AtBrMg (space group C2/m), 2D sheet, number of layers: 2 by HSE06+D3 -> electron affinity 2.62 eV
ZrCoSi (space group P21/m), (010) surface, 3.8 Å film by HSE06 (remark: doubtful) -> calculated band gap 0.45 eV
scheelite-type CaMoO4 (space group I41/a), lutetium at the molybdenum position (Lu_Mo), 1 out of 8 by DD-RSH-CAM (remark: doubtful) -> calculated widest gap near the Fermi level 2.604 eV; vs measured: undoped CaMoO4 (tetragonal scheelite, I41/a): band gap = 3.79 eV (powder, UV-vis diffuse reflectance)
AlCoCuIr (space group F-43m) by PBEsol -> net moment 0.25 μB/atom
Bi2CaPd4 (space group P42/mnm) by r2SCAN-L -> density of states within about 0.4 eV of the Fermi level 0.534 states/eV per atom
MgNi4P2 (space group R-3m), (11-20)-oriented surface, 7.5 Å thick layer by SOGGA (remark: doubtful: it includes the strain energy of another functional's geometry) -> surface energy 1.71 J/m2
Sc4PdNi2Cu (space group R-3m), Cd substituting for Pd, 1 in 4 by r2SCAN -> lattice constant a 4.556 Å, lattice constant c 22.35 Å, mean distance from the doped site to its 8 nearest neighbours 2.878 Å, change in volume per atom 1.318 %
CoNiTa (space group I4mm), (1 0 0)-oriented surface, 7.8 Å thick layer by MVS -> net moment 0.19 μB/atom
CoPtSe4 (space group P1) by PBEsol (remark: doubtful: it includes the strain energy of another functional's geometry) -> energy of formation -0.32 eV/atom
Bi2Te3 (space group R3m) by HLE17 -> hole mass (harmonic mean over directions) 0.270 m_e; vs measured: Bi2Te3 (R-3m): hole mass = 0.21 m_e (300 K)
CrMnSi2Y (space group I-4m2), lutetium at the yttrium position (Lu_Y), 1 out of 5 by HSE06 -> substitution energy 0.38 eV
BaAl2Ti2O8 (space group P-3) by SevenNet-l3i5 (machine-learned potential) (remark: without LO-TO splitting) -> top optical phonon 966 cm-1